Calculated properties

- rhombohedral Cs$_4$BiTaCl$_{12}$ (cesium bismuth tantalum chloride) [R$\bar{3}$m], -0.5% biaxial strain in the (0001) plane: PBE (remark: doubtful: the result may have an error that comes from the set-up or the analysis) CBM effective mass 4.89 m₀
- trigonal LaLuO$_3$ (lanthanum lutetium oxide) [P3m1]: SevenNet-0+D3(BJ) (machine-learned potential) ΔH$_f$ -3.60 eV per atom
- tetragonal Bi$_2$MnAlO$_6$ (bismuth manganese aluminum oxide) [P4/mmm], at 8 GPa: PBEsol DOS near E$_F$ (about ±0.2 eV) 0.216 states/eV per atom, electron spin polarization in an energy window around E$_F$ -27.19 %, highest spin magnetic moment among all atomic sites 2.672 Bohr magnetons
- monoclinic Ge$_{11}$Si [Cm]: r2SCAN ΔH$_f$ 0.01 eV per atom
- trigonal Zn$_2$BeS$_2$Se [P3m1]: PBEsol hole effective mass m$_h$* harmonically averaged over directions 0.379 m₀, Hill shear modulus 37.01 GPa, E$_{Hill}$ 95.77 GPa, elastic stiffness constant C$_{11}$ 128.8 GPa, elastic stiffness constant C$_{12}$ 51.36 GPa
- 3C-SiC [F$\bar{4}$3m], +3.6% uniaxial strain along [110]: MACE-MPA-0 (machine-learned potential) ΔE vs. the undeformed cell 16.27 meV/atom, uniaxial stress (+ tensile, − compressive) 13.59 GPa
- hexagonal MnSe (manganese selenide) [P6$_3$/mmc], +1.2% biaxial strain in the (11-20) plane: RPBE (remark: not the ground state) DOS near E$_F$ (about ±0.2 eV) 0.670 states/eV per atom, mean carrier speed at the Fermi energy 4.085 10⁵ m/s, electron spin polarization in an energy window around E$_F$ 1.95 %, highest spin magnetic moment among all atomic sites 3.677 Bohr magnetons
- cubic KNbCl$_6$ (potassium niobium chloride) [F$\bar{4}$3m], +2.4% biaxial strain in the (001) plane: PBE+D3(BJ) mass per unit volume 2.397 g/cm^3, average nearest-neighbour interatomic distance 2.502 angstrom, min. K–1NN distance 3.453 angstrom, maximum distance from K to its first-shell neighbors 3.553 angstrom
- tetragonal ZrSiGe$_2$ [P$\bar{4}$m2]: r2SCAN+rVV10 DOS near E$_F$ (about ±0.2 eV) 0.360 states/eV per atom, mean carrier speed at the Fermi energy 3.336 10⁵ m/s
- orthorhombic GeS [Cmcm]: HSE06@PBE theoretical band gap 0.86 eV [experiment: GeS (orthorhombic, Pnma): band gap = 1.8 eV]
- CuPt-ordered GaInSb$_2$, -1% uniaxial strain along [0001]: PBE+D3(BJ) ΔE vs. the undeformed cell 0.789 meV/atom, uniaxial stress (+ tensile, − compressive) -0.775 GPa
- MgAgAs-type SnAuSc, +1.5% uniaxial strain along [001]: RPBE ΔE vs. the undeformed cell 1.223 meV/atom, uniaxial stress (+ tensile, − compressive) 1.166 GPa
- tetragonal Ba$_2$ZrSnO$_6$ (barium zirconium tin oxide) [P4/mmm]: PET-MAD-S 1.6 (machine-learned potential) compression modulus 153 GPa
- orthorhombic intermetallic Ti$_5$Nb [Pmm2], -3% biaxial strain in the (001) plane, other dimensions held: PET-OMAD-S (machine-learned potential) ΔE vs. the undeformed cell 26.99 meV/atom, mean biaxial stress (tension positive) -9.248 GPa
- tetragonal intermetallic FeRu [P4/mmm], -0.5% uniaxial strain along [100]: r2SCAN+rVV10 (remark: doubtful) theoretical band gap 0.00 eV
- tetragonal intermetallic WPt$_3$ [I4/mmm], -0.75% biaxial strain in the (001) plane: PBE volume 15.4 Å³/atom
- tetragonal intermetallic TiCoIrAl [P4mm]: PBE DOS near E$_F$ (about ±0.2 eV) 0.595 states/eV per atom, mean carrier speed at the Fermi energy 2.611 10⁵ m/s, electron spin polarization in an energy window around E$_F$ 40.72 %, highest spin magnetic moment among all atomic sites 0.912 Bohr magnetons, orientationally averaged unscreened plasma frequency 3.128 eV, ab-plane unscreened plasma frequency 2.952 eV
- TiC [Fm-3m], on the lattice of VC: PBE average nearest-neighbour interatomic distance 2.081 angstrom, average of the 6 shortest interatomic distances from the Ti site 2.081 angstrom
- trigonal AlBN$_2$ [P3m1]: r2SCAN hole effective mass m$_h$* harmonically averaged over directions 0.965 m₀
- layered α-AlLiO$_2$, -2.4% biaxial strain in the (0001) plane: PBEsol (remark: without LO-TO splitting) ω$_{max}$(Γ) 745 cm^-1
- Zr3Mo2Si3 [P63/mcm], on the lattice of Zr3Ti2Si3: PBE DOS near E$_F$ (about ±0.4 eV) 0.599 states/eV per atom
- tetragonal CrRe$_2$O$_9$ (chromium rhenium oxide) [P4/mmm]: PBE DOS near E$_F$ (about ±0.4 eV) 0.234 states/eV per atom
- Sr2HfSnO6 [P4/mmm], at 12 GPa: HSEsol theoretical band gap 6.31 eV
- Ga-II [I$\bar{4}$3d], -3% uniaxial strain along [110]: PBE (remark: doubtful) ΔE vs. the undeformed cell 0.618 meV/atom
- cuprite-type Ag$_2$O: LDA volume 16.7 Å³/atom [experiment: volume = 17.98 Å³/atom (diffraction)]
- orthorhombic intermetallic IrNi [Cmmm]: PBEsol (remark: without LO-TO splitting) ω$_{max}$(Γ) 254 cm^-1
- Pt2PdNiSi4 [Pm], +1.5% biaxial strain in the (001) plane, other dimensions held: PBEsol average nearest-neighbour interatomic distance 2.389 angstrom, min. Pd–1NN distance 2.424 angstrom, maximum distance from Pd to its first-shell neighbors 2.890 angstrom
- hexagonal K$_2$Hg$_2$BiSb (potassium mercury bismuth antimonide) [P$\bar{6}$m2]: MACE-MPA-0+D3(BJ) (machine-learned potential) (remark: doubtful: it relaxed to a cell whose proportions differ from the given one's by over 8%) ΔH$_f$ -0.31 eV per atom
- rhombohedral Ga$_3$AlO$_6$ (gallium aluminum oxide) [R3]: PBE0@PBE theoretical band gap 5.39 eV [experiment: Al0.5Ga1.5O3 (alloy, monoclinic beta, C2/m): band gap = 5.15 eV (film, XPS energy loss onset)]
- orthorhombic HfZrMo$_2$N$_4$ (hafnium zirconium molybdenum nitride) [Pmm2], +1% biaxial strain in the (001) plane: r2SCAN DOS near E$_F$ (about ±0.2 eV) 0.247 states/eV per atom, ΔE vs. the undeformed cell 4.120 meV/atom, mean biaxial stress (tension positive) 6.059 GPa
- orthorhombic CdSrAsBr [Pmm2]: PBEsol ΔH$_f$ -0.92 eV per atom
- rhombohedral GeSc$_2$S$_2$Te$_2$ [R3m]: LDA DOS near E$_F$ (about ±0.2 eV) 0.924 states/eV per atom